{"compound": "GeSi7C8", "space_group": "P3m1", "system": "-1% uniaxial strain along [0001]", "method": "r2SCAN meta-GGA", "lattice constant a [Å]": 3.099, "lattice constant c [Å]": 20.08, "density [g/cm³]": 3.632, "mean distance to the nearest neighbour [Å]": 1.880, "shortest distance from Ge to its first shell of neighbours [Å]": 1.920, "longest distance from Ge to its first shell of neighbours [Å]": 1.976}
{"compound": "Fe7Ru", "space_group": "P-6m2", "system": "at 8 GPa", "method": "r2SCAN meta-GGA", "remark": "doubtful", "lattice constant a [Å]": 4.917, "lattice constant c [Å]": 3.872, "density [g/cm³]": 10.08, "mean distance to the nearest neighbour [Å]": 2.386, "shortest distance from Fe to its first shell of neighbours [Å]": 2.365, "longest distance from Fe to its first shell of neighbours [Å]": 2.551}
{"compound": "HfTiV2O8", "space_group": "C222", "method": "DFT (PBEsol)", "lattice constant a [Å]": 5.349, "lattice constant b [Å]": 9.698, "lattice constant c [Å]": 5.355, "density [g/cm³]": 5.454, "mean distance to the nearest neighbour [Å]": 1.917, "shortest distance from Hf to its first shell of neighbours [Å]": 2.014}
{"compound": "ZnCu2SnO4", "space_group": "P4mm", "method": "rev-vdW-DF2", "lattice constant a [Å]": 3.856, "lattice constant c [Å]": 7.492, "density [g/cm³]": 5.592, "mean distance to the nearest neighbour [Å]": 2.000}
{"compound": "Sr2NiTeO6", "space_group": "I4/m", "system": "-1% [001] uniaxial strain", "method": "r2SCAN meta-GGA", "remark": "not the ground state", "lattice constant a [Å]": 5.567, "lattice constant c [Å]": 7.953, "density [g/cm³]": 6.165, "mean distance to the nearest neighbour [Å]": 2.069, "shortest distance from Sr to its first shell of neighbours [Å]": 2.590, "longest distance from Sr to its first shell of neighbours [Å]": 2.784, "experimental value": "unstrained Sr2NiTeO6 (monoclinic distorted perovskite, C2/m): density 6.15 g/cm³ (X-ray density, X-ray diffraction)"}
{"compound": "sylvite (KCl)", "method": "DFT (PBE)", "lattice constant a [Å]": 6.382, "density [g/cm³]": 1.905, "mean distance to the nearest neighbour [Å]": 3.191, "shortest distance from K to another atom [Å]": 3.191, "experimental value": "a = 6.293 Å (diffraction calibration standard), density 1.99 g/cm³ (sylvine, cubic)"}
{"compound": "La2ScAlO6", "space_group": "P4/mmm", "method": "DFT (PBE)", "lattice constant a [Å]": 3.974, "lattice constant c [Å]": 7.807, "density [g/cm³]": 6.004, "mean distance to the nearest neighbour [Å]": 2.089}
{"compound": "RuCoSi4", "space_group": "P4/mmm", "method": "DFT (PBE)", "lattice constant a [Å]": 3.740, "lattice constant c [Å]": 5.964, "density [g/cm³]": 5.420, "mean distance to the nearest neighbour [Å]": 2.336}
{"compound": "CoZnTe2", "space_group": "P-3m1", "system": "+0.75% [11-20] uniaxial strain", "method": "DFT (PBEsol)", "lattice constant a [Å]": 4.201, "lattice constant c [Å]": 5.121, "density [g/cm³]": 8.010, "mean distance to the nearest neighbour [Å]": 2.609, "shortest distance from Te to its first shell of neighbours [Å]": 2.657, "longest distance from Te to its first shell of neighbours [Å]": 2.837}
{"compound": "SnPtS2Se2", "space_group": "P3m1", "system": "-1.2% uniaxial strain along [1-100]", "method": "r2SCAN+D3(BJ)", "lattice constant a [Å]": 3.649, "lattice constant c [Å]": 23.21, "density [g/cm³]": 6.598, "mean distance to the nearest neighbour [Å]": 2.518, "shortest distance from Sn to its first shell of neighbours [Å]": 2.557, "longest distance from Sn to its first shell of neighbours [Å]": 2.673}
{"compound": "NbWTe4", "space_group": "P-6m2", "system": "-2% uniaxial strain along [1-100]", "method": "rev-vdW-DF2", "lattice constant a [Å]": 3.552, "lattice constant c [Å]": 13.98, "density [g/cm³]": 8.452, "mean distance to the nearest neighbour [Å]": 2.758, "shortest distance from Te to its first shell of neighbours [Å]": 2.733, "longest distance from Te to its first shell of neighbours [Å]": 2.795}
{"compound": "InGaSe2", "space_group": "R3m", "system": "+3.6% [11-20] uniaxial strain", "method": "PBE+D3(BJ)", "lattice constant a [Å]": 3.901, "lattice constant c [Å]": 24.10, "density [g/cm³]": 5.257, "mean distance to the nearest neighbour [Å]": 2.568, "shortest distance from Ga to its first shell of neighbours [Å]": 2.511, "longest distance from Ga to its first shell of neighbours [Å]": 2.618}
{"compound": "Sc2In2Al3N7", "space_group": "R3m", "method": "DFT (PBEsol)", "lattice constant a [Å]": 3.078, "lattice constant c [Å]": 53.01, "density [g/cm³]": 5.709, "mean distance to the nearest neighbour [Å]": 2.150, "shortest distance from Al to its first shell of neighbours [Å]": 2.088, "longest distance from Al to its first shell of neighbours [Å]": 2.122}
{"compound": "ZnC2Se2", "space_group": "Pc", "system": "external pressure of 6 GPa", "method": "DFT (PBEsol)", "lattice constant a [Å]": 4.916, "lattice constant b [Å]": 4.357, "lattice constant c [Å]": 6.709, "density [g/cm³]": 5.905, "mean distance to the nearest neighbour [Å]": 1.799, "shortest distance from Se to its first shell of neighbours [Å]": 1.903}
{"compound": "RhCo", "space_group": "R-3m", "system": "external pressure of 3 GPa", "method": "DFT (PBEsol)", "lattice constant a [Å]": 2.597, "lattice constant c [Å]": 12.46, "density [g/cm³]": 11.08, "mean distance to the nearest neighbour [Å]": 2.561, "shortest distance from Rh to its first shell of neighbours [Å]": 2.561, "longest distance from Rh to its first shell of neighbours [Å]": 2.597}
{"compound": "PdAs2", "space_group": "I4/mmm", "system": "+1.2% equibiaxial strain in (001)", "method": "PBE+D3(BJ)", "lattice constant a [Å]": 3.025, "lattice constant c [Å]": 11.25, "density [g/cm³]": 8.270, "mean distance to the nearest neighbour [Å]": 2.707, "shortest distance from Pd to its first shell of neighbours [Å]": 2.707, "longest distance from Pd to its first shell of neighbours [Å]": 3.025, "experimental value": "unstrained PdAs2 (pyrite, Pa-3): density 7.94 g/cm³ (298 K)"}
{"compound": "TiSiO4", "space_group": "Pmma", "method": "DFT (PBE)", "lattice constant a [Å]": 5.480, "lattice constant b [Å]": 5.676, "lattice constant c [Å]": 8.019, "density [g/cm³]": 1.863, "mean distance to the nearest neighbour [Å]": 1.687}
{"compound": "Nb2W2SSe7", "space_group": "P3m1", "system": "external pressure of 4 GPa", "method": "PBE+D3(BJ)", "lattice constant a [Å]": 3.284, "lattice constant c [Å]": 24.32, "density [g/cm³]": 8.323, "mean distance to the nearest neighbour [Å]": 2.526, "shortest distance from Se to its first shell of neighbours [Å]": 2.526, "longest distance from Se to its first shell of neighbours [Å]": 2.561}
{"compound": "GdCuAl3", "space_group": "I4mm", "method": "DFT (PBEsol)", "lattice constant a [Å]": 4.131, "lattice constant c [Å]": 10.56, "density [g/cm³]": 5.561, "mean distance to the nearest neighbour [Å]": 2.514, "experimental value": "a = 4.141, c = 10.623 Å (single crystal, single-crystal X-ray diffraction)"}
{"compound": "Ta3CrN4", "space_group": "C2/m", "system": "external pressure of 10 GPa", "method": "DFT (PBEsol)", "lattice constant a [Å]": 4.912, "lattice constant b [Å]": 2.837, "lattice constant c [Å]": 11.19, "density [g/cm³]": 13.87, "mean distance to the nearest neighbour [Å]": 2.134, "mean distance from the Ta site to its 6 nearest neighbours [Å]": 2.191}
{"compound": "In2ClI", "space_group": "Amm2", "method": "rev-vdW-DF2", "lattice constant a [Å]": 4.688, "lattice constant b [Å]": 4.676, "lattice constant c [Å]": 12.30, "density [g/cm³]": 4.827, "mean distance to the nearest neighbour [Å]": 3.017}
{"compound": "GaAlN2", "space_group": "P3m1", "system": "+2% equibiaxial strain in (0001)", "method": "DFT (PBEsol)", "lattice constant a [Å]": 3.209, "lattice constant c [Å]": 5.043, "density [g/cm³]": 4.605, "mean distance to the nearest neighbour [Å]": 1.924, "shortest distance from Al to its first shell of neighbours [Å]": 1.904, "longest distance from Al to its first shell of neighbours [Å]": 1.932}
{"compound": "Cs2CuAlBr6", "space_group": "P4/mmm", "method": "DFT (PBE)", "lattice constant a [Å]": 5.285, "lattice constant c [Å]": 11.45, "density [g/cm³]": 4.340, "mean distance to the nearest neighbour [Å]": 2.798}
{"compound": "Li3V2SbO6", "space_group": "C2/m", "method": "PBE+U", "lattice constant a [Å]": 5.367, "lattice constant b [Å]": 9.318, "lattice constant c [Å]": 5.255, "β of the conventional cell [°]": 109.9}
{"compound": "MnFe2Pd2Ni7", "space_group": "P4mm", "system": "+1% equibiaxial strain in (001)", "method": "DFT (PBEsol)", "lattice constant a [Å]": 3.634, "lattice constant c [Å]": 10.52, "density [g/cm³]": 9.446, "mean distance to the nearest neighbour [Å]": 2.491, "shortest distance from Fe to its first shell of neighbours [Å]": 2.436, "longest distance from Fe to its first shell of neighbours [Å]": 2.573}
{"compound": "Pb2TiSnO6", "space_group": "P4mm", "system": "+3.6% equibiaxial strain in (110)", "method": "DFT (PBEsol)", "lattice constant a [Å]": 4.019, "lattice constant c [Å]": 8.468, "density [g/cm³]": 8.235, "mean distance to the nearest neighbour [Å]": 2.081, "shortest distance from Pb to its first shell of neighbours [Å]": 2.529, "longest distance from Pb to its first shell of neighbours [Å]": 3.157}
{"compound": "Sc2Ge2Te5", "space_group": "P-3m1", "system": "+1.5% equibiaxial strain in (0001)", "method": "rev-vdW-DF2", "lattice constant a [Å]": 4.231, "lattice constant c [Å]": 16.88, "density [g/cm³]": 5.541, "mean distance to the nearest neighbour [Å]": 2.930, "shortest distance from Te to its first shell of neighbours [Å]": 2.854, "longest distance from Te to its first shell of neighbours [Å]": 3.081}
{"compound": "LaRhGe3", "space_group": "I4mm", "system": "+2% biaxial strain in the (001) plane", "method": "r2SCAN meta-GGA", "lattice constant a [Å]": 4.526, "lattice constant c [Å]": 9.901, "density [g/cm³]": 7.529, "mean distance to the nearest neighbour [Å]": 2.608, "shortest distance from Ge to its first shell of neighbours [Å]": 2.409, "longest distance from Ge to its first shell of neighbours [Å]": 2.745, "experimental value": "unstrained LaRhGe3 (body-centred tetragonal, non-centrosymmetric, I4mm): a = 4.419, c = 10.049 Å (300 K, powder XRD)"}
{"compound": "VOSe", "space_group": "Cmmm", "method": "DFT (PBEsol)", "lattice constant a [Å]": 6.411, "lattice constant b [Å]": 8.906, "lattice constant c [Å]": 2.923, "density [g/cm³]": 5.808, "mean distance to the nearest neighbour [Å]": 2.098, "shortest distance from Se to its first shell of neighbours [Å]": 2.422}
{"compound": "beta-quartz SiO2", "method": "DFT (PBEsol)", "lattice constant a [Å]": 5.083, "lattice constant c [Å]": 5.563, "density [g/cm³]": 2.404, "mean distance to the nearest neighbour [Å]": 1.617, "experimental value": "a = 4.999, c = 5.459 Å (β-quartz), density 2.53 g/cm³ (β-quartz, high-temperature form)"}
{"compound": "HfZr2CN2", "space_group": "I4mm", "system": "+2.4% biaxial strain in the (001) plane", "method": "DFT (PBE)", "lattice constant a [Å]": 3.337, "lattice constant c [Å]": 13.77, "density [g/cm³]": 8.688, "mean distance to the nearest neighbour [Å]": 2.280, "shortest distance from Zr to its first shell of neighbours [Å]": 2.288, "longest distance from Zr to its first shell of neighbours [Å]": 2.361}
{"compound": "CoNi4Si10", "space_group": "R-3m", "system": "+1% uniaxial strain along [0001]", "method": "DFT (PBEsol)", "lattice constant a [Å]": 3.783, "lattice constant c [Å]": 46.92, "density [g/cm³]": 4.922, "mean distance to the nearest neighbour [Å]": 2.309, "shortest distance from Si to its first shell of neighbours [Å]": 2.276, "longest distance from Si to its first shell of neighbours [Å]": 2.670}